r2SCAN run on GaO [Imm2, no. 44] finished: aggregate shear-wave velocity VS = 3.084 km/s, Debye characteristic temperature from elastic data = 409.7 K
HSE06 run on Sn₄NiPd [P4/mmm, no. 123], +2.25% uniaxial strain along [001] finished: calculated band gap = 0.00 eV
PBEsol run on SnCa₄Te₅ [I4/mmm, no. 139], at 1.5 GPa finished: volume per atom = 30.3 Å³/atom
r2SCAN run on Ag2HfSeO6 [R3], on the lattice of Ag2HfTeO6 finished: 50th-percentile optical transition energy = 6.694 eV
r2SCAN run on TcUC₂ [Pnma, no. 62] finished: a-axis lattice constant = 5.589 Å, b-axis length = 3.155 Å, lattice parameter c = 11.01 Å, density = 12.31 g/cm³, mean nearest-neighbor separation = 2.169 Å, distance from uranium to the closest atom in its first coordination shell = 2.362 Å; vs lab value: a = 5.4, b = 3.22, c = 10.9 Å (on the paper's own axes)
PBEsol run on GaLiPdBa [R3m, no. 160] finished: elastic constant C13 = 21.39 GPa, elastic constant C33 = 53.98 GPa, elastic constant C44 = 7.48 GPa, isotropic Poisson ratio (VRH) = 0.354, polycrystalline longitudinal sound velocity = 3.300 km/s, aggregate shear-wave velocity VS = 1.568 km/s
rSCAN run on Y2O2Te [I4/mmm], -1% biaxial strain in the (110) plane finished: hole effective mass mh* harmonically averaged over directions = 0.428 mₑ, strain energy per atom = 2.305 meV/atom, average in-plane stress (tensile positive) = -1.861 GPa
PBEsol run on SnZrPb₂O₆ [P4mm, no. 99] finished: calculated Eg^dir = 2.594 eV
B3LYP run on ordered InTe₀.₂₅S₀.₇₅ [Pm, no. 6] finished: calculated band gap = 2.02 eV
PBEsol run on ordered Ti₀.₇₅Zr₀.₂₅Ru [C2/m, no. 12] finished: formation enthalpy = -0.70 eV per atom
PET-OMat-S (machine-learned potential) run on Ni₅Si [Cmmm, no. 65] finished: lowest optical-branch frequency at the BZ center (negative for an imaginary mode) = 175.7 cm⁻¹
LDA run on CSe₂ [P3̄m1, no. 164] finished: volume per atom = 15.6 Å³/atom
LDA run on wurtzite-derived BeSiN₂, -1.5% biaxial strain in the (010) plane, other dimensions held finished: hole effective mass mh* harmonically averaged over directions = 0.774 mₑ
SCAN0 run on MnRb₂CsO₄ [I4̄2m, no. 121] finished: maximum local spin moment = 1.818 μB
PBEsol run on Ag₂Nb₃ [P6₃/mmc, no. 194] finished: volume per atom = 19.8 Å³/atom
PBEsol run on InBPSb [P3m1, no. 156], -3.6% uniaxial strain along [1-100], other dimensions held finished: strain energy per atom = 13.15 meV/atom, tension-positive uniaxial stress = -5.417 GPa
PBEsol run on InAlMgS₂Te₂ [C2, no. 5] finished: lowest optical-branch frequency at the BZ center (negative for an imaginary mode) = 51.81 cm⁻¹
PBEsol run on ZnNaCsS₂ [C2/c, no. 15], -3% uniaxial strain along [100] finished: calculated band gap = 2.44 eV
rev-vdW-DF2 run on Pt₂Nb₂Se₅Te₃ [P3m1, no. 156] (remark: doubtful: the average over energy may be far from the value at the Fermi level itself, and can even change the other way) finished: electronic density of states near the Fermi level (within about 0.4 eV) = 0.530 states/eV per atom
r2SCAN run on In₂Pd₄LuMg [R3̄m, no. 166] finished: formation enthalpy = -0.79 eV per atom
WC run on α-cristobalite SiO₂ finished: calculated band gap = 5.79 eV; vs lab value: SiO2 (phase not stated): band gap = 9.0 eV (indirect)
HSEsol run on Pb₃GaPd₂ [Fmm2, no. 42] finished: calculated band gap = 0.00 eV
PBEsol run on NiPt₂ [C2/m, no. 12] finished: net magnetization = 0.35 μB/atom
rev-vdW-DF2 run on YOCl [Pmmn, no. 59] finished: formation enthalpy = -3.28 eV per atom; vs lab value: YOCl (P4/nmm): formation enthalpy = -1005 kJ/mol, or -3.472 eV/atom (powder, 298 K, solution calorimetry in 4 N HCl)